half-Heusler NiSnZr, under biaxial strain of +2% in the (001) plane, other dimensions fixed / DFT (LDA) / lowest q = 0 optical phonon frequency ν_opt (minus sign if imaginary) 185.6 cm^-1
Co2Ni2GeSi3 (space group Pm) / DFT (r2SCAN) (remark: doubtful: it includes the strain energy of another functional's geometry) / heat of formation -0.37 eV per atom
fluorite-type F2Mg / DFT (r2SCAN) / average volume per atom 9.9 Å³ per atom; vs lab value: F2Mg (P42/mnm): volume 10.87 Å³/atom (diffraction)
O4SiZn2 (space group I-42d), ε_[001] = +3.6%, uniaxial / HSE06@PBE / computed direct band gap 4.702 eV; vs lab value: unstrained O4SiZn2 (willemite, R-3): band gap 5.4 eV
CoGe4NiPd2 (space group Pm), at 6 GPa / DFT (LDA) / density of states within about 0.2 eV of the Fermi energy 0.298 states/eV per atom
HfMoO7Sr3 (space group I4mm) / DFT (PBE) / computed bandgap energy 0.00 eV
NaMgAs (space group P4/nmm), -2.25% biaxial strain in the (001) plane / DFT (PBEsol) (remark: without LO-TO splitting) / highest Γ-point phonon frequency 319 cm^-1
NbSi6TaW (space group I4mm) / PET-OMat-S (machine-learned potential) / G_VRH 131.2 GPa / VRH Young's modulus 317.8 GPa / elastic stiffness coefficient c11 278.5 GPa / elastic stiffness coefficient c12 158.4 GPa / elastic stiffness coefficient c13 92.79 GPa / elastic stiffness coefficient c33 407.4 GPa
NbO6Pb2Zr (space group P4/mmm) / MACE-MPA-0 (machine-learned potential) / average volume per atom 14.4 Å³ per atom
HgMg2O4Zn (space group Imm2) / DFT (PBEsol) (remark: doubtful: it includes the strain energy of another functional's geometry) / heat of formation -1.59 eV per atom
zinc-blende SiGe (space group F-43m), at 6 GPa / DFT (PBE) / computed direct band gap 2.013 eV
CdS2Zn (space group P-4m2) / BLYP / lowest q = 0 optical phonon frequency ν_opt (minus sign if imaginary) 76.47 cm^-1